DFT results

crystal, symmetry, system, lab value, method, remark, result
delafossite CuInO2, R-3m, "S substituting for O, 6.25% S", -, HSE06 hybrid DFT, -, calculated largest spacing between adjacent energy levels near the Fermi level 1.698 eV; calculated highest occupied to lowest unoccupied eigenvalue gap 1.698 eV
Ag2ZnSiO4, No. 7, "substitutional gold on the zinc site, substitution level 1/4", -, r2SCAN meta-GGA, doubtful, calculated largest spacing between adjacent energy levels near the Fermi level 0.550 eV
BaSrZnAs2, No. 36, "substitutional antimony on the zinc site, substitution level 1/6", -, HSE06 hybrid DFT, -, calculated largest spacing between adjacent energy levels near the Fermi level 0.690 eV; calculated highest occupied to lowest unoccupied eigenvalue gap 0.000 eV
CdGeN2, I-42d, "Zn substituting for Cd, 1 in 10", -, PBE0-1/3, -, calculated largest spacing between adjacent energy levels near the Fermi level 3.552 eV; calculated highest occupied to lowest unoccupied eigenvalue gap 3.552 eV
chromium pentafluoride, No. 57, -, -, HSEsol, doubtful, calculated largest spacing between adjacent energy levels near the Fermi level 2.853 eV
indium monosulfide, -, "substitutional gallium on the indium site in a sheet, substitution level 1/18", -, HSE06 hybrid DFT, -, calculated largest spacing between adjacent energy levels near the Fermi level 2.577 eV; calculated highest occupied to lowest unoccupied eigenvalue gap 2.577 eV
MgZn5S3Te3, No. 156, "neutral zinc monovacancy (site 4 of 5), 36-atom supercell", -, r2SCAN meta-GGA, -, calculated largest spacing between adjacent energy levels near the Fermi level 0.319 eV; calculated highest occupied to lowest unoccupied eigenvalue gap 0.000 eV
ZrTiS4, -, 2D form, -, r2SCAN meta-GGA, -, calculated largest spacing between adjacent energy levels near the Fermi level 0.778 eV; calculated highest occupied to lowest unoccupied eigenvalue gap 0.778 eV
Sc3InAl4N8, No. 8, "neutral aluminum monovacancy (site 2 of 4), 32-atom supercell", -, HSE06 hybrid DFT, -, calculated largest spacing between adjacent energy levels near the Fermi level 1.050 eV; calculated highest occupied to lowest unoccupied eigenvalue gap 0.000 eV; M_tot per cell 3 μB; maximum spin magnetic moment on a single atom 0.430 μB
Cd2Zn5S5Se2, No. 160, "substitutional antimony on the sulfur site (site 4 of 5), substitution level 1/15", -, HSE06 hybrid DFT, "doubtful: a hybrid seldom loses a moment, so this one has probably kept a false state from its start", calculated largest spacing between adjacent energy levels near the Fermi level 1.205 eV; calculated highest occupied to lowest unoccupied eigenvalue gap 0.000 eV; M_tot per cell 0.000 μB; maximum spin magnetic moment on a single atom 0.000 μB
Ga5N2P2As, No. 44, -, -, HSE06 hybrid DFT, -, calculated largest spacing between adjacent energy levels near the Fermi level 1.300 eV; calculated highest occupied to lowest unoccupied eigenvalue gap 1.300 eV
corundum-type indium oxide, No. 167, "substitutional lithium on the indium site, Li doping level: 25%", "undoped In2O3 (corundum type, R-3c): band gap 3.0 eV (approximate)", HSE06 hybrid DFT, -, calculated largest spacing between adjacent energy levels near the Fermi level 1.453 eV; calculated highest occupied to lowest unoccupied eigenvalue gap 1.450 eV; M_tot per cell 2 μB; maximum spin magnetic moment on a single atom 0.641 μB
Pb2SSe, Pm, "Te substituting for S (site 1 of 3), 1 in 12", "undoped PbS0.5Se0.5 (alloy, Fm-3m): band gap 0.33 eV (300 K)", mBEEF, "doubtful: the cells may differ in a second way, such as a distortion that only some of them made, so their differences needn't come from the stated change", calculated largest spacing between adjacent energy levels near the Fermi level 0.878 eV; calculated highest occupied to lowest unoccupied eigenvalue gap 0.878 eV
Ga2AlB5N8, R3m, -, -, HSE06 hybrid DFT, -, calculated largest spacing between adjacent energy levels near the Fermi level 3.306 eV; calculated highest occupied to lowest unoccupied eigenvalue gap 3.306 eV
BiAlB2O6, No. 5, "substitutional fluorine on the oxygen site (site 2 of 3), substitution level 1/24", -, DFT (PBEsol), -, calculated largest spacing between adjacent energy levels near the Fermi level 3.364 eV; calculated highest occupied to lowest unoccupied eigenvalue gap 0.433 eV
pyrite-type tin dioxide, -, "substitutional silicon on the oxygen site, Si doping level: 12.5%", "undoped SnO2 (rutile, P42/mnm): band gap 3.7 eV", HSE06 hybrid DFT, -, calculated largest spacing between adjacent energy levels near the Fermi level 1.239 eV; calculated highest occupied to lowest unoccupied eigenvalue gap 0.753 eV
wolframite-type scandium niobate, No. 13, -, "band gap 4.8 eV (monoclinic wolframite-type, powder, UV-vis diffuse reflectance)", r2SCAN meta-GGA, -, calculated largest spacing between adjacent energy levels near the Fermi level 3.976 eV; calculated highest occupied to lowest unoccupied eigenvalue gap 3.976 eV
alpha-cristobalite germanium dioxide, -, "substitutional phosphorus on the germanium site, substitution level 1/8", "undoped GeO2 (rutile, P42/mnm): band gap 4.6 eV (single crystal, spectroscopic ellipsometry)", HSE06 hybrid DFT, -, calculated largest spacing between adjacent energy levels near the Fermi level 5.111 eV; calculated highest occupied to lowest unoccupied eigenvalue gap 0.000 eV
GaAl3Sb4, I-42m, -, -, HISS+SOC, -, calculated largest spacing between adjacent energy levels near the Fermi level 1.423 eV; calculated highest occupied to lowest unoccupied eigenvalue gap 1.423 eV
NaSr3TaO6, No. 167, -, -, HSE06 hybrid DFT, -, calculated largest spacing between adjacent energy levels near the Fermi level 5.469 eV; calculated highest occupied to lowest unoccupied eigenvalue gap 5.469 eV
potassium ferrite, No. 122, -, KFeO2 (Pbca): ordered moment 3.91 μB (for Fe), HSE06 hybrid DFT, -, calculated largest spacing between adjacent energy levels near the Fermi level 4.623 eV; calculated highest occupied to lowest unoccupied eigenvalue gap 4.623 eV; maximum spin magnetic moment on a single atom 3.870 μB
K2N2O5, No. 1, "neutral oxygen monovacancy (site 5 of 5), 54-atom supercell", -, HSE06 hybrid DFT, doubtful, calculated largest spacing between adjacent energy levels near the Fermi level 2.321 eV
CaY2Se4, No. 74, "substitutional phosphorus on the selenium site (4-fold site), substitution level 1/32", -, DD-r²SCANH, -, calculated largest spacing between adjacent energy levels near the Fermi level 1.930 eV; calculated highest occupied to lowest unoccupied eigenvalue gap 1.930 eV; M_tot per cell 1 μB; maximum spin magnetic moment on a single atom 0.327 μB
H6CdI2C2N2O2, No. 2, "neutral interstitial argon, 30-atom supercell", -, RS-DDH, -, calculated largest spacing between adjacent energy levels near the Fermi level 5.215 eV; calculated highest occupied to lowest unoccupied eigenvalue gap 5.215 eV